Simulation summary

crystal  space group  case  functional  remark  highest optical phonon frequency at Γ [cm⁻¹]  experiment
Ga2InN4Y  I-4  (001)-plane biaxial strain: -1.2%  DFT-r2SCAN  without LO-TO splitting  642  -
PbRh5  R32  -  DFT-PBEsol  without LO-TO splitting  214  -
NPSe  I212121  -  DFT-PBEsol  without LO-TO splitting  1074  -
HfMnPtRh  F-43m  -  DFT-r2SCAN  without LO-TO splitting  196  -
AlInPd2Pt2Ti2  P-4m2  -  DFT-PBEsol  without LO-TO splitting  308  -
SrMgPt2Sn  I-4m2  -  DFT-PBEsol  without LO-TO splitting  264  -
Cd4HgSe2Te3  R3m  -  DFT-r2SCAN  without LO-TO splitting  181  -
Cd2Hg2S3Te  R3m  -  DFT-PBEsol  without LO-TO splitting  283  -
2H-Se2W  P63/mmc  [11-20]–[0001] shear strain: +1.5%  rVV10  without LO-TO splitting  290  unstrained Se2W (P63/mmc): highest zone-centre phonon = 310 cm⁻¹ (resonant Raman scattering)
NScZr  P3m1  -  PET-OMAD-S (machine-learned potential)  without LO-TO splitting  532  -
Bi2Cd2Sr  P-3m1  -  PET-MAD-S 1.6 (machine-learned potential)  without LO-TO splitting  118  -
AlAs4Ga4P  R3m  biaxially strained by -2.25% in the (0001) plane, cell otherwise fixed  DFT-r2SCAN  without LO-TO splitting  453  -
O6Pb2TiZr  Cm  (010)-plane biaxial strain: -4.5%  MACE-MPA-0 (machine-learned potential)  without LO-TO splitting  804  -
AsFeTe  P21/c  -3% strain along the [010] axis, no transverse cell relaxation  PET-OMat-S (machine-learned potential)  without LO-TO splitting  332  -
LaN2W  P4/mmm  -  PET-OMat-S (machine-learned potential)  without LO-TO splitting  583  -
Cd2STe  R3m  -  DFT-r2SCAN  without LO-TO splitting  284  -
Al3In2N7Sc2  R3m  -  PET-OMat-S (machine-learned potential)  without LO-TO splitting  678  -
Ta5W  P4/mmm  -  DFT-r2SCAN  without LO-TO splitting  178  -
PbS2Sn  R-3m  (0001)-plane biaxial strain: +1%  DFT-PBEsol  without LO-TO splitting  225  -
BrLaO2Pb  I4mm  (001)-plane biaxial strain: +2%  DFT-r2SCAN  without LO-TO splitting  414  -
AcAgOTe  P4/nmm  -  MACE-MPA-0+D3(BJ) (machine-learned potential)  without LO-TO splitting  437  -
orthorhombic BaSi2  Pnma  +1.6% biaxial strain in the (010) plane, other dimensions held  DFT-PBEsol  without LO-TO splitting  481  BaSi2 (orthorhombic, Pnma): highest zone-centre phonon = 486 cm⁻¹ (film, Raman microscopy)
S5SeSn2Zr  P3m1  (0001)-plane biaxial strain: +0.8%  HSE06+D3(BJ)  without LO-TO splitting  364  -
Ba2H7Tc  Cm  [001]–[010] shear strain: +2.25%  DFT-r2SCAN  without LO-TO splitting  1941  -